formula & space group & system & functional & V/N [A^3/atom] & measured \\
\hline
monoclinic Cl4 In1 Mo1 O1 & C2 & - & r2SCAN+rVV10 & 23.4 & - \\
tetragonal H2 Lu1 O2 Y1 & P-4m2 & - & MACE-MPA-0 (machine-learned potential) & 11.7 & - \\
cubic inverse perovskite Ca3GeO & - & - & SCAN0 & 20.8 & volume = 21.14 Å³/atom (diffraction) \\
MnAl & Pm-3m & +0.8% biaxial strain in the (110) plane & MACE-MPA-0 (machine-learned potential) & 13.3 & - \\
rhombohedral S2 W1 & R-3m & - & HSE06+D3(BJ) & 16.4 & S2 W1 (R3m): volume = 17.74 Å³/atom (diffraction) \\
Al3PSb2 & P3m1 & -1.6% uniaxial strain along [0001] & PET-OMAD-S (machine-learned potential) & 25.8 & - \\
rocksalt AgCl & - & - & r²SCAN & 21.3 & volume = 21.33 Å³/atom (diffraction) \\
tetragonal Ga1 Ru2 W1 & P4/mmm & - & PET-OMat-S (machine-learned potential) & 14.4 & - \\
Sr3BiBr3 & Pm-3m & - & PET-OMAD-S+D3(BJ) (machine-learned potential) & 35.8 & - \\
monoclinic Al1 B2 Ga2 P5 & Cm & - & DFT-LDA & 16.0 & - \\
tetragonal C4 Hf3 Ti1 & P4/mmm & - & r²SCAN & 12.0 & - \\
rhombohedral Ba3 O1 S3 Se1 Si1 & R3m & - & GGA-PBEsol & 27.8 & - \\